crystal  symmetry  case  theory  volume [Å3/atom]  expt.
Sc3In2AlN6  P3m1, No. 156  ε_biax = +1.5% in the (0001) plane  GGA-PBEsol  11.4  -
Ga2Al2AsSb3  R3m, No. 160  -2.25% [0001] uniaxial strain  DFT-LDA  26.2  -
tetragonal BTO  -  -  r²SCAN  13.0  volume 12.81 Å³/atom (298 K, diffraction)
beta-ruthenium tetraphosphide  P-1, No. 2  -  PET-OMAD-S (machine-learned potential)  15.3  volume 15.44 Å³/atom (diffraction)
AuTe2I  Pmma  -2.4% biaxial strain in the (001) plane  GGA-PBE  32.1  unstrained AuTe2I (Pmma): volume 30.24 Å³/atom (diffraction)
molybdenum (Mo)  -  -  r2SCAN+rVV10  15.5  volume 15.58 Å³/atom (diffraction)
α-cesium chloride  Pm-3m, No. 221  ε_biax = -1.5% in the (001) plane  CHGNet 0.3.0 (machine-learned potential)  37.0  unstrained CsCl (Pm-3m): volume 35.04 Å³/atom (diffraction)
TaWTiN3  P-62m  -  MACE-MPA-0 (machine-learned potential)  10.5  -